Calculated properties

When TaTiP (space group Pnma) is calculated with GGA-PBEsol, the calculated bandgap is 0.00 eV.
When Au3Sn (space group Fm-3m) is calculated with PET-MAD-S 1.6 (machine-learned potential), the ΔH_f is 0.07 eV/atom.
When KBe4As2P (space group C2/m) is calculated with HSE, the atomic volume is 16.6 Å3/atom.
We ran HSE06+D3 on CSe2 (space group Pbcn) and found that its atomic volume is 34.1 Å3/atom.
When TiPt2S6 (space group R-3) (3 GPa) is calculated with r2SCAN+D3(BJ), the calculated bandgap is 0.62 eV.
We ran r²SCAN on MgSc2Co (space group P4/mmm) and found that its atomic volume is 19.8 Å3/atom.
We ran GGA-PBEsol on MnPdNiGa (space group I-4m2) (+2% biaxial strain in (001), no Poisson relaxation) and found that its net spin moment is 1.02 μ_B/atom.
When Na2Ta2Se3S (space group P3m1) is calculated with GGA-PBEsol, the elastic modulus C13 is 38.32 GPa, the elastic modulus C33 is 121.4 GPa, the elastic modulus C44 is 38.42 GPa, the Hill-averaged Poisson ratio is 0.238, the longitudinal wave velocity of the polycrystalline aggregate is 4.318 km/s and the transverse elastic wave velocity in the polycrystal is 2.532 km/s.
We ran rev-vdW-DF2 on HfH2S2 (space group C2/m) and found that its bulk modulus B_0 is 19 GPa.
When MnAl6Ge2 (space group P-62m) (on the lattice of MnAl6Si2) is calculated with HSE, the calculated bandgap is 0.00 eV.
When YAP (YAlO3) (+1% (100) biaxial strain) is calculated with r²SCAN, the atomic volume is 10.3 Å3/atom. Measurements on unstrained YAlO3 (P63/mmc) find a volume of 12.34 Å³/atom (diffraction).
We ran TASK on CrRh4NiZn2 (space group P4/mmm) and found that its calculated bandgap is 0.00 eV.